Crystal; Space group; Functional; Static dielectric constant ε0; expt.
NaLi2(NO3)3; C2/c; DFT (r2SCAN); 7.8; -
Tl2HfSe3; C2/m; r2SCAN+rVV10; 29.4; -
K2SnAs2O6; R-3m, #166; hybrid DFT (HSE06); 11.2; -
thallium indium diselenide; R-3m, #166; DFT (r2SCAN); 39.7; -
BiSbTeSe2; R3m, #160; r2SCAN+rVV10; 120.0; BiSbTeSe2 (alloy, R-3m): static permittivity 200 (in the basal plane, Drude-Lorentz fit of far-infrared reflectivity)
TlBa2AgTe4; I-42m, #121; DFT (r2SCAN); 18.6; -
LuAlF6; P2_1/c, #14; DFT (r2SCAN); 5.3; -
half-Heusler LiMgBi; -; r2SCAN+rVV10; 14.3; -
AgSCN; P63mc; DFT (r2SCAN); 6.2; -
Y3GaS6; Cmc21; DFT (r2SCAN); 12.8; -
K2SeS2; Cmc21; r2SCAN+rVV10; 7.5; -
BeCN2; Pc, #7; DFT (r2SCAN); 6.3; -
CaLa4Ti4O15; P-3c1, #165; DFT (r2SCAN); 79.8; static permittivity 41 (ceramic, microwave frequency)
orthorhombic sodium perchlorate; -; DFT (r2SCAN); 4.9; static permittivity 5.4 (298 K, at 60 MHz)
lithium chloride; F-43m, #216; r2SCAN+rVV10; 4.3; LiCl (NaCl structure, Fm-3m): static permittivity 12.08 (350 K)
lithium chlorite; P4_2/ncm, #138; r2SCAN+rVV10; 4.1; -
Nd2Ti2O5Se2; Cmmm, #65; DFT (r2SCAN); 59.3; -
Ag3TaTe4; P-43m, #215; r2SCAN+rVV10; 7.2; -
ordered Ga0.5Al0.5As; R3m, #160; r2SCAN+rVV10; 11.6; -
LaB3N4; P-62c, #190; DFT (r2SCAN); 13.6; -
Cs2AgYF6; Fm-3m, #225; hybrid DFT (HSE06); 12.6; -
Rb3V5O14; P31m, #157; r2SCAN+rVV10; 17.2; -
BaScO2F; P4/mmm; DFT (r2SCAN); 60.3; -
orthorhombic BaCl2; Pnma; r2SCAN+rVV10; 8.9; static permittivity 9.81 (298 K)
yttrium oxytungstate; P2_12_12_1, #19; DFT (r2SCAN); 23.5; -
Na2Th2P3F; R3m, #160; DFT (r2SCAN); 25.9; -
ZnGeTe5; I-4, #82; r2SCAN+rVV10; 23.1; -
Zr2VO5(PO4); Aem2, #39; DFT-PBEsol; 13.5; -
CsLuF4; Cmcm, #63; r2SCAN+rVV10; 6.2; -
LiSrBi; Pnma, #62; r2SCAN+rVV10; 17.6; -
BiPaO4; I4_1/amd, #141; DFT (r2SCAN); 47.1; -
RbB5C; Pm, #6; DFT (r2SCAN); 6.8; -